## AlNb<sub>5</sub>Ru<sub>7</sub>Ti [No. 38]
DFT-PBE results
lattice constant a: 3.089 Å
unit-cell edge length b: 4.420 Å
unit cell dimension c: 31.74 Å
calculated density: 9.557 g/cm³
mean nearest-neighbour distance: 2.668 Å
shortest Nb nearest-neighbour distance: 2.641 Å

## Na<sub>2</sub>NbO<sub>6</sub>Ta [No. 146]
DFT (LDA) results
average volume per atom: 11.5 Å³ per atom

## GeSSeSn [No. 123]
DFT (LDA) results
ΔE<sub>f</sub>: -0.32 eV/atom

## Ga4As3Sb [Pmm2]
GFN1-xTB (tight binding) results
bulk elastic modulus: 56 GPa

## Hg2PbP2 [P-4m2], at 1.5 GPa
DFT-PBE results
dilatation ΔV/V: -2.583 %

## Cd<sub>2</sub>SeTe [No. 156], ε<sub>biax</sub> = +2.25% in the (0001) plane
PBE+D3 results
average volume per atom: 32.4 Å³ per atom

## berlinite (AlPO4) [P3121], at 15 GPa
r2SCANh results
computed band gap E<sub>g</sub>: 7.98 eV
observed: AlPO4 (phase not stated) at ambient pressure: optical gap = 8.1 eV

## HfTiVN3 [P3m1]
DFT-PBEsol results
average volume per atom: 9.7 Å³ per atom

## GeSi<sub>3</sub> [No. 8], [100] axis strained uniaxially by +0.5%
DFT-PBEsol results
longest Si bond length in the first coordination shell: 2.421 Å
average strain perpendicular to the loading direction: -0.107 %

## Al<sub>2</sub>CGeMg [No. 156]
PET-OMAD-S (machine-learned potential) results
minimum optical phonon frequency ω<sub>min</sub> at the Γ point (imaginary modes negative): 170.2 1/cm

## N<sub>3</sub>NbTa<sub>2</sub> [No. 174]
DFT-PBEsol results
minimum optical phonon frequency ω<sub>min</sub> at the Γ point (imaginary modes negative): 149.6 1/cm

## B2 YZn [Pm-3m]
LAK results
average volume per atom: 23.9 Å³ per atom
observed: volume = 22.56 Å³/atom (diffraction)

## MoN<sub>2</sub>W [No. 194]
DFT-PBE results
ΔE<sub>f</sub>: -0.35 eV/atom

## Ag<sub>3</sub>I<sub>4</sub>Na [No. 215], ε<sub>biax</sub> = -1.5% in the (001) plane
HSE06@PBE results
computed minimum direct energy gap: 2.870 eV

## Al<sub>3</sub>As<sub>6</sub>Ga<sub>2</sub>In [No. 8]
DFT-PBEsol results
computed minimum direct energy gap: 0.808 eV

## AgMn [No. 221]
SevenNet-0 (machine-learned potential) results
remark: not the ground state
ΔE<sub>f</sub>: 0.24 eV/atom

## InLu<sub>3</sub>O<sub>6</sub> [No. 6]
DFT-r2SCAN results
average volume per atom: 14.1 Å³ per atom

## BaSrTi2O6 [Amm2]
DFT-HSE06 results
computed band gap E<sub>g</sub>: 3.41 eV
observed: Ba0.5Sr0.5TiO3 (alloy, Pm-3m): optical gap = 3.96 eV (film)

## chromium thiophosphate (CrPS<sub>4</sub>) [No. 12]
RPBE results
maximum local spin moment: 2.659 μ_B
observed: ordered moment = 2.8 μB (for Cr, give or take 0.1, at 3 K, by neutron diffraction, on a powder)

## HfN<sub>2</sub>Zr [No. 129], +2.4% shear, axes [100] and [001]
DFT-PBEsol results
mean nearest-neighbour distance: 2.234 Å
shortest Zr nearest-neighbour distance: 2.262 Å
longest Zr bond length in the first coordination shell: 2.301 Å

## Cd<sub>5</sub>Hg<sub>3</sub>Te<sub>8</sub> [No. 6], ε<sub>biax</sub> = -3% in the (010) plane
DFT (LDA) results
lattice constant a: 7.621 Å
unit-cell edge length b: 4.713 Å
unit cell dimension c: 14.47 Å
calculated density: 6.982 g/cm³
mean nearest-neighbour distance: 2.752 Å
shortest Hg nearest-neighbour distance: 2.749 Å

## AsIn<sub>3</sub>NP [No. 156]
DFT (LDA) results
N(E) within ~0.2 eV of E<sub>F</sub>: 0.115 states/eV per atom

## chalcopyrite cadmium germanium arsenide
DFT-HSE06 results
computed band gap E<sub>g</sub>: 0.26 eV
observed: band gap = 0.57 eV

## HgMgSe<sub>4</sub>Zn<sub>2</sub> [No. 25], ε<sub>biax</sub> = +1% in the (001) plane
PBE+D3(BJ) results
computed band gap E<sub>g</sub>: 0.98 eV